Computed values

PBEsol gives La$_3$Ru$_4$Fe$_4$B$_6$ [#42] (+1.5% shear strain between [010] and [100]) a near-Fermi-level density of states (DOS, window half-width ≈ 0.4 eV) of 0.753 states/eV per atom, a spin polarization around the Fermi energy of -25.84 %, a max. atomic spin moment m$_s$ of 1.354 Bohr magnetons, an energy relative to the unstrained structure of 0.647 meV/atom and a shearing stress of 1.073 GPa.

Experiment gives SiO2 (C2/c) a = 7.143, c = 12.36 Å (coesite, 296 K, monoclinic setting with gamma = 120 deg, X-ray diffraction, on the paper's own axes) and a density of 2270 kg/m³ (α tridymite). r²SCAN gives coesite (SiO$_2$) [#15] an a-axis lattice constant of 7.150 Å, a lattice parameter b of 12.40 Å, a c-axis lattice parameter of 7.138 Å, a theoretical density of 2.899 g cm⁻³, an average nearest-neighbor distance ⟨d$_{NN}$⟩ of 1.611 Å and a β (conventional cell) of 119.5 °.

Experimentally, BaMnSb2 (I4/mmm) has a = 4.53, c = 24.34 Å (diffraction). PBEsol gives BaMnSb$_2$ [#139] an a-axis lattice constant of 4.378 Å, a c-axis lattice parameter of 24.00 Å, a theoretical density of 6.292 g cm⁻³, an average nearest-neighbor distance ⟨d$_{NN}$⟩ of 2.996 Å, a minimum first-shell distance around Mn of 2.685 Å and a maximum distance from Mn to its first-shell neighbors of 2.685 Å.

MACE-MPA-0 (machine-learned potential) predicts that Sc3InO4Se2 [Amm2] (remark: without LO-TO splitting) has a highest Γ-point phonon frequency of 645 1/cm.

PBEsol predicts that NiCo$_2$PtAl$_2$ [#115] has a net magnetic moment μ of 0.59 Bohr magnetons per atom.

PBE+D3(BJ) gives In$_2$Ga$_6$Te$_3$Se$_5$ [#156] a hole effective mass (harmonic mean over directions) of 0.122 m_e.

AM05 predicts that GeSi$_5$ [#119] (at 4 GPa) has a lowest optical phonon frequency at Γ (imaginary shown as negative) of 100.1 1/cm.

PBE+D3(BJ) predicts that VSn$_3$S$_8$ [#10] (+0.75% uniaxial strain along [100]) has a maximum distance from S to its first-shell neighbors of 2.607 Å and an average lateral strain of -0.269 %.

PBEsol gives Zn$_3$HgTe$_4$ [#186] an average volume per atom of 29.4 Å³ per atom.

PBEsol predicts that GaAlP$_2$ [#160] (-1.5% biaxial strain in the (11-20) plane) has an energy relative to the unstrained structure of 5.168 meV/atom and an average in-plane normal stress (+ tensile, − compressive) of -2.746 GPa.

PET-OMAD-S (machine-learned potential) gives MoZrN$_2$ [#187] (remark: without LO-TO splitting) a highest Γ-point phonon frequency of 590 1/cm.

PBE gives GeSi3 [P3m1] (-3% biaxial strain in the (0001) plane) a lowest optical phonon frequency at Γ (imaginary shown as negative) of 85.33 1/cm.

PBEsol predicts that SnSiO4 [Pc] (+4.5% biaxial strain in the (001) plane, other dimensions held) has an energy relative to the unstrained structure of 5.725 meV/atom and an average in-plane normal stress (+ tensile, − compressive) of 1.494 GPa.

PBEsol gives Sr$_2$HfTiO$_6$ [#123] (-1% uniaxial strain along [100]) a c-axis lattice parameter of 4.025 Å, a theoretical density of 6.495 g cm⁻³, an average nearest-neighbor distance ⟨d$_{NN}$⟩ of 2.129 Å, a minimum first-shell distance around Ti of 1.935 Å, a maximum distance from Ti to its first-shell neighbors of 2.013 Å and an average lateral strain of 0.262 %.

r²SCAN predicts that TaNO [C2/m] has a m$_e$* of 1.19 m_e.

PBE gives MnIr2Au [Pmm2] (remark: not the ground state) an average volume per atom of 15.2 Å³ per atom.

LDA predicts that HfTi$_3$ [#187] has a heat of formation of 0.04 eV per atom.

PBE0@PBE gives antifluorite Rb$_2$Se [#225] (+2.4% biaxial strain in the (110) plane) a calculated minimum vertical band gap of 3.477 eV.

PBE+U gives GeFe$_4$O$_7$ [#143] an a-axis lattice constant of 7.935 Å and a c-axis lattice parameter of 4.969 Å.

PBE gives AuZn [#194] a near-Fermi-level density of states (DOS, window half-width ≈ 0.2 eV) of 0.260 states/eV per atom and a mean Fermi speed of 10.53 10⁵ m/s.

PET-OMat-S (machine-learned potential) gives Ti$_2$Ag [#139] a lowest optical phonon frequency at Γ (imaginary shown as negative) of 123.8 1/cm.

HSE06@PBE gives Ag$_2$TaSbO$_6$ [#148] a calculated VBM–CBM gap of 3.38 eV.

PBE predicts that Pb$_2$HfTiO$_6$ [#25] has a lowest optical phonon frequency at Γ (imaginary shown as negative) of -46.08 1/cm.

r²SCAN gives Al$_5$P$_4$As [#82] a calculated minimum vertical band gap of 2.308 eV.